Experimentally, SnO2 (rutile, P42/mnm) has an ionisation energy of 8.5 eV. Calculations on stannic oxide(0001) surface [P3221] (8.5-Å-thick slab) with HSE06@PBE yield an ionisation energy of 8.94 eV.
With r²SCAN, we obtain for V2Sn2S6TeSe [P3m1] a magnetic moment of 0.18 μB per atom.
Measurements on Al2O3 (phase not stated) find a mean surface energy of 0.905 J/m² (face). With MS2, we obtain for the (100) surface of theta-Al2O3 [C2/m] (11.6 Å film) (remark: doubtful: it includes the strain energy of another functional's geometry) a surface energy per unit area of 0.77 J m-2.
With PET-OMAD-S (machine-learned potential), we obtain for Sn3CSi8 [Cm] an atomic volume of 21.0 Å³ per atom.
Calculations on HfZrGe2O8 [I-4] with MACE-MPA-0 (machine-learned potential) yield a polycrystalline shear modulus in the Voigt-Reuss-Hill approximation of 90.44 GPa, an aggregate Young's modulus Y (VRH) of 237.3 GPa, an elastic stiffness constant C11 of 388.7 GPa, an elastic stiffness constant C12 of 148.1 GPa, an elastic stiffness constant C13 of 135.1 GPa and an elastic stiffness constant C33 of 297.2 GPa.
With r²SCAN, we obtain for the (100) surface of alpha-ZrSi [Pnma] (3.5 Å film) (remark: doubtful: it includes the strain energy of another functional's geometry) a surface energy per unit area of 2.43 J m-2.
Calculations on an isolated sheet of ReSTe [R3m] (2-layer-thick film) with PBE (remark: doubtful) yield a work function Φ of 4.61 eV.
With PET-OMat-S (machine-learned potential), we obtain for a neutral C-on-Ge antisite in Si2CGe [R3m] (under +0.5% of biaxial strain in the (0001) plane (on the ordered crystal's own axes), 28-atom cell, from the pure elements) a formation energy E_f of -0.86 eV.
Calculations on tetragonal silver thiogallate(110) surface (6.0-Å-thick slab) with PBE+D3(BJ) yield an electron affinity (EA) of 3.85 eV.
Experimentally, Co (Fm-3m) has a volume of 11.17 Å³/atom (diffraction). With CHGNet 0.3.0 (machine-learned potential), we obtain for Co [Fm-3m] an atomic volume of 10.8 Å³ per atom.
With PET-OMat-S (machine-learned potential), we obtain for Cs2Rb2Au7Sn2 [R3m] a bulk modulus B of 32 GPa.
With PET-OMAD-S (machine-learned potential), we obtain for an isolated sheet of rhombohedral germanium monoselenide (1-layer-thick film) (remark: doubtful: it includes the strain energy of another functional's geometry) a heat of formation of -0.10 eV atom⁻¹.
With PET-OMat-S (machine-learned potential), we obtain for RuNiGe2(110) surface [P4/mmm] (8.6-Å-thick slab) a surface energy per unit area of 0.68 J m-2.
Calculations on tantalum incorporated on the tungsten sublattice (Ta_{W}) (site 2 of 4) in W4S5SeTe2 [Cm] (dopant: Ta, 12.5%) with r²SCAN+D3(BJ) yield a lattice constant a of 26.22 Å, a unit cell dimension b of 3.296 Å, a cell parameter along the c axis of 5.706 Å, a mean dopant–neighbour distance over the 6 closest atoms of 2.475 Å and an atomic volume change ΔΩ/Ω0 of 0.412 %.
Calculations on beta-H2NiO2 with r²SCAN yield an electron effective mass of 1.57 m0.
Calculations on the (010) surface of Pb2ZrTiO6 [Amm2] (4.0 Å film) with MACE-MPA-0 (machine-learned potential) yield a surface energy per unit area of 0.84 J m-2.